Simulation summary

[DFT-LDA] TiPt2NiSi4 (space group Pm), -2% uniaxial strain along [010]: density of states within about 0.2 eV of the Fermi energy = 0.594 states/eV per atom
[GGA-PBEsol] P1 Pd1 Pt1 Sb1 (space group P3m1): density of states within about 0.2 eV of the Fermi energy = 0.474 states/eV per atom, avg. Fermi velocity v_F = 5.992 10⁵ m/s
[GGA-PBEsol] Au2 Cd1 Sn1 (space group F-43m): density of states within about 0.2 eV of the Fermi energy = 0.362 states/eV per atom, avg. Fermi velocity v_F = 11.43 10⁵ m/s
[DFT-LDA] InBAs2 (space group R3m), on the lattice of InBP2: density of states within about 0.2 eV of the Fermi energy = 0.190 states/eV per atom, avg. Fermi velocity v_F = 4.798 10⁵ m/s
[DFT-LDA] Fe1 Ge1 Sc1 (space group P-62m), +1.6% uniaxial strain along [0001]: density of states within about 0.2 eV of the Fermi energy = 1.069 states/eV per atom, spin polarization near the Fermi level = -54.59 %, largest local magnetic moment (spin contribution) = 1.922 μB; vs experimental value: unstrained Fe1 Ge1 Sc1 (hexagonal Fe2P-type, P-62m): ordered moment 0.53 μB (single crystal, for Fe, 4 K, single-crystal neutron diffraction)
[DFT-LDA] Hg1 Ir4 Zr1 (space group F-43m): density of states within about 0.2 eV of the Fermi energy = 0.886 states/eV per atom
[GGA-PBEsol] Cr1 N2 W1 (space group P63/mmc) (remark: doubtful): density of states within about 0.2 eV of the Fermi energy = 0.603 states/eV per atom
[GGA-PBE] C2 Ge1 Sn1 (space group R3m), +1.6% uniaxial strain along [0001]: density of states within about 0.2 eV of the Fermi energy = 0.090 states/eV per atom, strain energy per atom = 3.287 meV atom⁻¹, σ_uniaxial (tensile > 0) = 4.288 GPa
[GGA-PBEsol] Si4 Ti1 V2 W1 (space group Pmm2), -2.25% biaxial strain in the (100) plane, other dimensions held: density of states within about 0.2 eV of the Fermi energy = 0.454 states/eV per atom, average in-plane stress (tensile positive) = -10.16 GPa
[GGA-PBEsol] Ge1 Mo1 Si3 Ti3 (space group Pm), -3% uniaxial strain along [100], other dimensions held (remark: doubtful: it relaxed to a cell whose proportions differ from the given one's by over 8%): density of states within about 0.2 eV of the Fermi energy = 0.576 states/eV per atom, strain energy per atom = 9.034 meV atom⁻¹, σ_uniaxial (tensile > 0) = -6.537 GPa
[GGA-PBE] full-Heusler TiCo2Sn (remark: doubtful): density of states within about 0.2 eV of the Fermi energy = 0.289 states/eV per atom, spin polarization near the Fermi level = 83.81 %
[GGA-PBEsol] Co1 Ni1 Si2 (space group Pmn21): density of states within about 0.2 eV of the Fermi energy = 0.356 states/eV per atom
[PW91] Cd2 Se3 Sn1 (space group I4/mmm), -2.4% biaxial strain in the (100) plane: density of states within about 0.2 eV of the Fermi energy = 0.151 states/eV per atom
[r²SCAN] Ag1 Au3 Cd3 Co1 (space group P4mm): density of states within about 0.2 eV of the Fermi energy = 0.293 states/eV per atom, spin polarization near the Fermi level = -8.19 %, largest local magnetic moment (spin contribution) = 1.973 μB
[DFT-LDA] Cd2 Se2 Sn1 Te1 (space group P3m1), at 4.5 GPa: density of states within about 0.2 eV of the Fermi energy = 0.139 states/eV per atom
[DFT-LDA] hexagonal close-packed osmium, at 2.5 GPa: density of states within about 0.2 eV of the Fermi energy = 0.572 states/eV per atom, avg. Fermi velocity v_F = 8.259 10⁵ m/s
[GGA-PBE] Sr2RuTiO6 (space group P4/mmm), at 8 GPa (remark: doubtful): density of states within about 0.2 eV of the Fermi energy = 0.332 states/eV per atom, spin polarization near the Fermi level = 20.90 %, largest local magnetic moment (spin contribution) = 0.453 μB
[DFT-LDA] MnNiP (space group P-62m), +0.8% biaxial strain in the (10-10) plane: density of states within about 0.2 eV of the Fermi energy = 0.623 states/eV per atom, spin polarization near the Fermi level = -55.11 %, largest local magnetic moment (spin contribution) = 2.551 μB
[AM05] θ-Ni2Si (space group P63/mmc): density of states within about 0.2 eV of the Fermi energy = 0.581 states/eV per atom
[WC] Fe2 Pt3 (space group I4/mmm), on the lattice of Fe2Ni3: density of states within about 0.2 eV of the Fermi energy = 1.082 states/eV per atom, largest local magnetic moment (spin contribution) = 2.164 μB
[DFT-LDA] Cr1 Ni4 (space group I4/m): density of states within about 0.2 eV of the Fermi energy = 1.223 states/eV per atom
[r2SCAN+rVV10] Mo1 S2 Ta1 Te2 (space group P3m1), at 3 GPa: density of states within about 0.2 eV of the Fermi energy = 0.606 states/eV per atom
[WC] TaSiC2 (space group P63mc), on the lattice of TiSiC2: density of states within about 0.2 eV of the Fermi energy = 0.315 states/eV per atom
[GGA-PBEsol] La2 Pd3 Pt3 (space group P-4m2), -1% biaxial strain in the (100) plane (remark: doubtful): density of states within about 0.2 eV of the Fermi energy = 0.514 states/eV per atom